First-principles data

crystal & symmetry & case & experimental value & method & remark & heat of formation [eV per atom] \\
\hline
YCo4B & P6/mmm & - & - & MACE-MPA-0 (machine-learned potential) & - & -0.30 \\
CoRu$_3$Ge$_2$Si$_2$ & #6 & - & - & SCAN & doubtful: it includes the strain energy of another functional's geometry & -0.42 \\
ordered Ga$_{0.5}$In$_{0.5}$As$_{0.5}$Sb$_{0.5}$ & #25 & - & - & PBEsol+D3(BJ) & doubtful: it includes the strain energy of another functional's geometry & -0.05 \\
TaNb$_4$CN$_4$ & #38 & - & - & DFT (r2SCAN) & - & -1.16 \\
In2AlB3N6 & P-6 & - & - & rev-vdW-DF2 & - & -0.49 \\
YAlN$_2$ & #187 & - & - & PET-OMat-S (machine-learned potential) & - & -1.12 \\
Ru2IrNiSi8 & P2/m & - & - & DFT-LDA & doubtful: it includes the strain energy of another functional's geometry & -0.41 \\
WMo3S8 & P63/mmc & - & - & PET-OMat-S+D3(BJ) (machine-learned potential) & - & -1.00 \\
SnGeO2 & Cm & - & - & DFT (r2SCAN) & doubtful: it includes the strain energy of another functional's geometry & -1.16 \\
KBiTi2O6 & I-42m & - & - & MACE-MPA-0 (machine-learned potential) & - & -2.52 \\
Mg3Cd2ZnSe6 & P1 & P1 order with 60% unlike pairs & - & DFT (PBEsol) & - & -0.90 \\
ordered CdS$_{0.8}$Se$_{0.2}$ & #8 & - & - & MACE-MPA-0 (machine-learned potential) & - & -0.64 \\
ordered Al$_{0.2}$Sc$_{0.4}$In$_{0.4}$N & #160 & - & - & DFT (PBE) & - & -0.79 \\
In$_2$AlAs$_3$ & #156 & - & - & PBE+D3(BJ) & - & -0.24 \\
PbSi$_2$C$_2$Sn & #44 & - & - & DFT (PBEsol) & - & 0.23 \\
TiMoSe$_4$ & #164 & - & - & PBE+D3(BJ) & - & -0.82 \\
NaAgS & #62 & - & - & PW91 & doubtful: it includes the strain energy of another functional's geometry & -0.54 \\
Ga$_3$PAsSb & #156 & - & - & DFT (PBE) & - & -0.25 \\
AuInSn2 & P-3m1 & - & - & WC & - & -0.06 \\
LiLa$_4$AgO$_8$ & #65 & - & - & vdW-DF-cx & - & -2.85 \\
Mg4TeSe3 & P-43m & - & - & PET-OMat-S (machine-learned potential) & - & -1.14 \\
MnSn & #198 & - & - & DFT (PBEsol) & - & 0.12 \\
CoWSi2 & P4/mmm & - & - & DFT (PBE) & - & -0.12 \\
MgSb$_2$O$_6$ & #65 & - & MgSb2O6 (bystromite (tetragonal), P42/mnm): formation enthalpy -1743 kJ/mol (powder, 298.15 K, high-temperature oxide melt solution calorimetry) & MACE-MPA-0 (machine-learned potential) & - & -1.87 \\